DFT results

Crystal  Symmetry  System  Functional  Remark  Result  measured
Mg1 Pt1 Sr1  Pnma, no. 62  lattice parameters b < a < c  r²SCAN  -  cell length a 7.577 angstrom; unit cell dimension b 4.420 angstrom; lattice parameter c 8.607 angstrom  -
cubic zinc-blende GaN with 4.17% of the cations substituted by Ca and 2.08% by Nb  -  σ = 0, single SQS configuration, Ga45Ca2NbN48  LDA  not checked against measurements  cell length a 4.493 angstrom  -
CrB-type NbB  -  -  PBEsol  -  cell length a 3.2772 angstrom; unit cell dimension b 8.6899 angstrom; lattice parameter c 3.1523 angstrom  a = 3.298, b = 8.724, c = 3.166 Å (diffraction, on the paper's own axes)
half-Heusler MgPtSb  -  -  r²SCAN  -  cell length a 6.2919 angstrom  a = 6.263 Å (filled zincblende type)
NaCl-type GaN with 16.7% Mg and 16.7% Hf substitution on the cation sublattice  -  σ = 0, single SQS configuration, Ga32Mg8Hf8N48  PBEsol  not checked against measurements  cell length a 4.309 angstrom  -
wz-GaN with a cation-site Gd concentration of 8.33%  -  σ = 0, single SQS configuration, Ga44Gd4N48  r²SCAN  not checked against measurements  cell length a 3.242 angstrom; lattice constant c 5.232 angstrom  -
random bcc W0.5Mo0.5 alloy  -  -  r²SCAN  -  unit cell parameter a 3.160 angstrom; mean d(Mo-Mo) 2.735 angstrom; average molybdenum-tungsten bond length 2.736 angstrom; mean d(W-W) 2.739 angstrom  -
perovskite-type SrTiO3 in which calcium replaces 4 of the strontium atoms in 8 formula units  -  (001)-oriented film, +2% biaxial epitaxial strain, one SQS supercell, Pm symmetry, apc ≤ bpc  LDA  not checked against measurements; for one orientation of the dopants  a-axis length 3.899 angstrom; unit-cell dimension b 3.899 angstrom; lattice parameter c 3.753 angstrom; Vf.u. 57.06 Å3  -
L12 PdCu3  Pm-3m, no. 221  -  PBEsol  -  cell length a 3.654 angstrom  a = 3.662 Å (α', ordered Cu3Au type)
rock salt GaN with Mg on 4.17% of the cation sites and Si on 4.17% of the cation sites  -  stress-free, one quasi-random Ga44Mg2Si2N48 cell  r2SCAN+rVV10  not checked against measurements  cell length a 4.202 angstrom  -
wz-AlN with a cation-site Gd concentration of 16.7%  -  (0001) growth plane, -3% biaxial strain, disorder represented by a single quasi-random Al40Gd8N48 supercell  r²SCAN  not checked against measurements  cell length a 3.135 angstrom; lattice constant c 5.227 angstrom  -
AlN:Mg,Ta (4.17 and 2.08 cat%, respectively), layered hexagonal structure with the layers fixed flat  -  σ = 0, single SQS configuration, Al45Mg2TaN48  PBEsol  not checked against measurements  cell length a 3.319 angstrom; lattice constant c 4.161 angstrom  -
layered hexagonal (held flat) GaN with O on 12.5% of anion sites and compensating vacancies on 4.17% of cation sites  -  no external stress, supercell composition Ga46N42O6  PBEsol  not checked against measurements  cell length a 3.311 angstrom; lattice constant c 4.668 angstrom  -
perovskite CaTiO3 with 3 La for Ca and 3 Al for Ti in 8 formula units  -  one quasi-random cell, stress-free, space group P1, pseudocubic axes a ≤ b ≤ c  r2SCAN+rVV10  not checked against measurements  a-axis length 3.798 angstrom; unit-cell dimension b 3.807 angstrom; lattice parameter c 3.815 angstrom; Vf.u. 55.17 Å3  -
wz-GaN with a cation-site Gd concentration of 33.3%  -  (0001) growth plane, -1% biaxial strain, disorder represented by a single quasi-random Ga32Gd16N48 supercell  r2SCAN+rVV10  not checked against measurements  cell length a 3.370 angstrom; lattice constant c 5.410 angstrom  -
B2 YIn  -  -  RPBE  -  cell length a 3.809 angstrom  a = 3.81 Å (diffraction)
layered hexagonal (held flat) GaN with In on 33.3% of the cation sites  -  clamped to the wurtzite phase's (0001) plane at 0% biaxial strain, one quasi-random Ga32In16N48 cell  r2SCAN+rVV10  not checked against measurements  cell length a 3.295 angstrom; lattice constant c 5.268 angstrom  -
180° domain wall on (010) in polar orthorhombic (Pca21) Hf0.250Zr0.750O2  -  tetragonal order parameter reversed, polar layers in phase, local symmetry Pbca, one randomly generated arrangement with 168 sites  r2SCAN+rVV10  -  monodomain lattice parameter a 5.260 angstrom; lattice constant b (of a single domain) 5.051 Å; cell length c (monodomain) 5.073 angstrom  -
Ta  Im-3m  -  RPBE  -  cell length a 3.337 angstrom  a = 3.306 Å (bcc, 293 K)
Mg-Sn co-doped wurtzite AlN with 16.7% Mg and 16.7% Sn on the cation sites  -  σ = 0, single SQS configuration, Al32Mg8Sn8N48  HSE06  not checked against measurements  cell length a 3.208 angstrom; lattice constant c 5.130 angstrom  -
Mo  Im-3m, no. 229  at a constant hydrostatic pressure of 4 GPa  r²SCAN  -  cell length a 3.136 angstrom  Mo (body-centred cubic, Im-3m) at ambient pressure: a = 3.147 Å
GaN in the flat-layer P6_3/mmc-type hexagonal structure (planarity imposed), 4.17% of cation sites occupied by La  -  σ = 0, single SQS configuration, Ga46La2N48  r2SCAN+rVV10  not checked against measurements  cell length a 3.339 angstrom; lattice constant c 4.762 angstrom  -
LuIr3B2  P6/mmm  -  RPBE  the lattice has imaginary phonons at 295 K in one or more functionals  cell length a 5.4612 angstrom; lattice parameter c 3.1571 angstrom  -
(La, Na) co-doped SrTiO3 perovskite (1 La and 1 Na on Sr sites per 4 f.u.)  -  stress-free P1 cell, most stable ordering found, pseudocubic frame with a ≤ b ≤ c  PBEsol  not checked against measurements  a-axis length 3.861 angstrom; unit-cell dimension b 3.864 angstrom; lattice parameter c 3.892 angstrom; Vf.u. 58.08 Å3; ⟨B–X–B⟩ angle (B = octahedral cation, X = bridging anion) 165.9 degrees  -
sphalerite-structure AlN:Y (8.33 at.% of cations)  -  σ = 0, single SQS configuration, Al44Y4N48  PBEsol  not checked against measurements  cell length a 4.446 angstrom  -
Si  Fd-3m  -  RPBE  -  cell length a 5.498 angstrom  -
perovskite-type SrTiO3 in which barium replaces 1 of the strontium atoms in 4 formula units  -  (001) film clamped to the lattice of SrVO3, space group Cmm2, pseudocubic axes a ≤ b  r2SCAN+rVV10  not checked against measurements; for one orientation of the dopants  a-axis length 3.818 angstrom; unit-cell dimension b 3.818 angstrom; lattice parameter c 4.061 angstrom; Vf.u. 59.21 Å3; ⟨B–X–B⟩ angle (B = octahedral cation, X = bridging anion) 171.6 degrees  -
perovskite SrHfO3:Sc,F (1 Sc_Hf + 1 F_O per 8 f.u.)  -  stress-free P1 cell, most stable ordering found, pseudocubic frame with a ≤ b ≤ c  PBEsol  not checked against measurements  a-axis length 4.071 angstrom; unit-cell dimension b 4.071 angstrom; lattice parameter c 4.072 angstrom; Vf.u. 67.47 Å3; ⟨B–X–B⟩ angle (B = octahedral cation, X = bridging anion) 156.2 degrees; maximum angular distortion of the unit cell from 90° 0.4 degrees  -
Ca-Hf co-doped wurtzite Al0.67Sc0.33N with 8.33% Ca and 8.33% Hf on the cation sites  -  σ = 0, single SQS configuration, Al24Sc16Hf4Ca4N48  HSE06  not checked against measurements  cell length a 3.388 angstrom; lattice constant c 4.972 angstrom  -
Hg1 Mg2  Pnma, no. 62  lattice parameters b < a < c  r²SCAN  -  cell length a 6.166 angstrom; unit cell dimension b 4.629 angstrom; lattice parameter c 8.777 angstrom  a = 6.219, b = 4.617, c = 8.799 Å (diffraction, on the paper's own axes)
rutile-type TiO2 with 2 substitutional Er on the Ti sublattice and 1 vacancy on the O sublattice per 12-formula-unit cell  -  stress-free Pm cell, most stable ordering found, in the frame of the ideal rutile cell with a ≤ b  r2SCAN+rVV10  not checked against measurements; the rutile cell can't hold a distortion that may lower it; its symmetry isn't settled  a-axis length 4.676 angstrom; unit-cell dimension b 4.676 angstrom; lattice parameter c 3.072 angstrom; Vf.u. 33.51 Å3; maximum angular distortion of the unit cell from 90° 3.9 degrees  -
perovskite SrTiO3:La,Sc (2 La_Sr + 2 Sc_Ti per 8 f.u.)  -  single quasirandom supercell relaxed to zero stress, Cc, pseudocubic axes ordered a ≤ b ≤ c  PBEsol  not checked against measurements; its symmetry isn't settled  a-axis length 3.929 angstrom; unit-cell dimension b 3.929 angstrom; lattice parameter c 3.938 angstrom; Vf.u. 60.79 Å3; ⟨B–X–B⟩ angle (B = octahedral cation, X = bridging anion) 163.0 degrees; maximum angular distortion of the unit cell from 90° 0.1 degrees  -